hybrid DFT (HSE06) predicts that lead copper chromium sulfide (PbCuCrS3) (Cmcm) has a computed smallest direct gap of 1.34 eV. DFT (r2SCAN) gives CaMg2P2 (P-3m1) a computed smallest direct gap of 2.81 eV. hybrid DFT (HSE06) gives manganese technetium nitride (MnTcN) (P6_3mc) a computed smallest direct gap of 0.53 eV. hybrid DFT (HSE06) predicts that Sr2RuC18H18Br6 (P-1) has a computed smallest direct gap of 3.08 eV and a computed band-gap energy (incl. SOC) of 2.94 eV. hybrid DFT (HSE06) gives Mg2Ge5N8 (P2_1/m) a computed smallest direct gap of 3.26 eV and a computed band-gap energy (incl. SOC) of 3.26 eV. hybrid DFT (HSE06) gives baddeleyite-type NbON (P21/c) a computed smallest direct gap of 2.87 eV. In experiments on NbON (P21/c), the optical gap is 2.1 eV (at an unstated temperature, on a film). hybrid DFT (HSE06) gives alpha-NaFeO2-type potassium bismuth disulfide a computed smallest direct gap of 2.46 eV and a computed band-gap energy (incl. SOC) of 1.55 eV. When it is measured, the band gap is 1.55 eV (powder, diffuse reflectance). When KBiS2 (alloy, Fm-3m) is measured, the band gap is 1.23 eV (diffuse reflectance). r2SCANh gives HgAlSbTe (Pmm2) a computed smallest direct gap of 0.49 eV, a volumetric mass density of 6.15 g/cm3 and a decomposition energy ΔE_d (compound minus competing phases) of 60 meV per atom. hybrid DFT (HSE06) gives BiIn7Sb2Te6 (P1) a computed smallest direct gap of 0.94 eV, a volumetric mass density of 5.78 g/cm3 and a decomposition energy ΔE_d (compound minus competing phases) of 22 meV per atom. hybrid DFT (HSE06) gives LiSi2BP4 (I-4) a computed smallest direct gap of 1.35 eV, a volumetric mass density of 2.51 g/cm3 and a decomposition energy ΔE_d (compound minus competing phases) of 137 meV per atom. hybrid DFT (HSE06) predicts that Sm2Hf2O7 (Fd-3m) (remark: 4f levels left out) has a computed smallest direct gap of 5.22 eV and a computed band-gap energy (incl. SOC) of 5.13 eV. hybrid DFT (HSE06) gives Mg2AlSbN4 (I-4) a computed smallest direct gap of 3.31 eV and a computed band-gap energy (incl. SOC) of 3.31 eV. hybrid DFT (HSE06) predicts that copper manganese sulfide (Cu10Mn3S8) (Cc) has a computed smallest direct gap of 1.99 eV. hybrid DFT (HSE06) gives Hg2Cd(AsF6)F (P31c) a computed smallest direct gap of 2.65 eV and a computed band-gap energy (incl. SOC) of 2.37 eV. hybrid DFT (HSE06) predicts that cadmium gallium oxide spinel has a computed smallest direct gap of 3.50 eV. Experimentally, it has a band gap of 3.5 eV (powder, diffuse reflectance). hybrid DFT (HSE06) gives calcium indium gallium oxide (CaInGaO4) (Pnma) a computed smallest direct gap of 4.28 eV and a volumetric mass density of 5.98 g/cm3. r2SCAN+U gives copper magnesium titanium oxide (Cu2MgTiO4) (P2/m) a computed smallest direct gap of 1.78 eV. hybrid DFT (HSE06) gives gallium aluminum phosphide (GaAl2P3) (R3m) a computed smallest direct gap of 2.87 eV and a computed band-gap energy (incl. SOC) of 2.53 eV. hybrid DFT (HSE06) gives bismuth orthoniobate (BiNbO4) (Pnna) a computed smallest direct gap of 4.47 eV and a computed band-gap energy (incl. SOC) of 4.10 eV. When BiNbO4 (Pnna) is measured, the band gap is 3.08 eV (powder, diffuse reflectance). When BiNbO4 (P-1) is measured, the optical gap is 3.36 eV (at an unstated temperature, by diffuse reflectance, on a polycrystal). DFT (r2SCAN) gives ZnGe(BO3)2 (R-3) a computed smallest direct gap of 4.95 eV. hybrid DFT (HSE06) gives Be6Al6C3Se5S4 (P1) a computed smallest direct gap of 2.50 eV. r2SCANh gives gallium monoselenide (GaSe) (I4/mcm) a computed smallest direct gap of 0.69 eV, a computed band-gap energy (incl. SOC) of 0.67 eV, a volumetric mass density of 5.18 g/cm3 and a decomposition energy ΔE_d (compound minus competing phases) of 230 meV per atom. As measured, GaSe (P-6m2) has a smallest direct gap of 2.13 eV (10 K, quoted from Cingolani 1988). As measured, GaSe (hexagonal, P63/mmc) has a density of 5.03 g/cm³. As measured, GaSe (layered) has a band gap of 2.05 eV (300 K, direct). hybrid DFT (HSE06) predicts that SrGe2As2 (P4_2mc) has a computed smallest direct gap of 0.77 eV. hybrid DFT (HSE06) gives neodymium beryllium oxide (Nd2BeO4) (P2_1/c) (remark: 4f levels left out) a computed smallest direct gap of 5.64 eV.